Calculated properties

PBE predicts that defect chalcopyrite zinc gallium telluride has a maximum zone-centre phonon frequency ω_max of the modelled cell of 203.3 cm⁻¹.
LDA predicts that a sheet of alpha-PbO [P4/nmm] (1 layer) has a cleaving energy of 0.34 J m⁻².
PBEsol gives Pb2SnSeTe2 [#44] a calculated bandgap of 0.00 eV.
SCAN predicts that ordered Sn0.5Ge0.5N(010) [#46] (7.7 Å film) has an electron affinity of 3.41 eV.
PW91 gives ZrPtSi(001) [#62] (18.8 Å film) a work function Φ of 3.93 eV.
LDA predicts that MnFe3 [#187] has an electronic DOS in a window of about ±0.4 eV centered on the Fermi energy of 1.163 states/eV per atom.
PBEsol gives Mg2Pt3O8(0001) [#166] (4.8 Å film) a calculated E_g^dir of 1.604 eV.
PET-OMat-S (machine-learned potential) gives ordered Ta0.5Nb0.5Cr2C3 [#47] a mean atomic volume of 9.7 Å³ per atom.
LDA predicts that magnesium chromite [#141] has a largest atomic spin magnetic moment of 2.900 Bohr magnetons. Experimentally, it has an ordered moment of 1.94 μB (for Cr, neutron diffraction).
PBEsol gives ordered Zr0.5Hf2.5CN2 [#12] an electronic DOS in a window of about ±0.4 eV centered on the Fermi energy of 0.262 states/eV per atom and a mixing energy relative to ZrHf5N6 and ZrHf5C6 in the C2/m structure of -39.02 meV atom⁻¹.
PBEsol predicts that AgGaNBr(11-20) [#160] (8.3 Å film) has an IP of 6.22 eV.
r²SCAN predicts that the (110) surface of zinc-blende AlAs [F-43m] (12.2 Å film) has an electron affinity of 4.25 eV. Experiment gives AlAs (F-43m) an electron affinity of 3.5 eV (300 K).
PBEsol predicts that BaCuF4(010) [#36] (14.3 Å film) has a work function Φ of 5.86 eV.
vdW-DF-cx predicts that Hf2Ti3CN4 [#166] has an electronic DOS in a window of about ±0.4 eV centered on the Fermi energy of 0.368 states/eV per atom.
PBEsol gives L12 AlCu3 [#221] an elastic Debye temperature θ_D of 389.4 K.
LDA gives Pb incorporated on the Ga sublattice in ordered In0.75Ga0.25Se0.75S0.25 [#156] (1 in 4) a calculated ε(lowest unoccupied) − ε(highest occupied) of 0.000 eV.